Simulation summary

[r2SCAN+rVV10] BaHfN2(11-20) (R3m, No. 160), thickness t = 9.1 Å: VBM depth below vacuum = 2.97 eV
[PBE+D3(BJ)] ordered MoS1.5Se0.5 (Pmn21, No. 31), 2D slab, 1-layer slab (remark: doubtful): VBM depth below vacuum = 5.93 eV
[HSE06@PBE] monoclinic zirconia(001), thickness t = 5.3 Å: VBM depth below vacuum = 8.28 eV
[PBE] Sc2AlN3(001) (Immm, No. 71), thickness t = 18.5 Å: VBM depth below vacuum = 3.38 eV
[PBEsol] Sn2PtSSe5, 2D slab (remark: doubtful): VBM depth below vacuum = 5.68 eV
[HSE06@PBE] GaAl2Sb3(100) (Imm2, No. 44), thickness t = 8.7 Å: VBM depth below vacuum = 5.03 eV
[WC] ZnInAlO4(11-20) (R3m, No. 160), thickness t = 6.6 Å: VBM depth below vacuum = 6.21 eV
[PBE] ordered In2S2.5Se0.5(100) (C2, No. 5), thickness t = 14.6 Å: VBM depth below vacuum = 5.96 eV
[optB88-vdW] 24H-cadmium iodide, 2D slab, 3-layer: VBM depth below vacuum = 6.49 eV
[WC] ZB gallium arsenide(110), thickness t = 4.0 Å: VBM depth below vacuum = 5.15 eV; vs experimental value: ionisation energy 5.56 eV ((110) face)
[HSEsol] Ga4GeS8(110) (C2/m, No. 12), thickness t = 3.5 Å (remark: doubtful: the cells may differ in a second way, such as a distortion that only some of them made, so their differences needn't come from the stated change): VBM depth below vacuum = 7.07 eV
[LAK] WZ aluminum arsenide(10-10), thickness t = 3.5 Å: VBM depth below vacuum = 5.87 eV; vs experimental value: AlAs (F-43m): ionisation energy 6 eV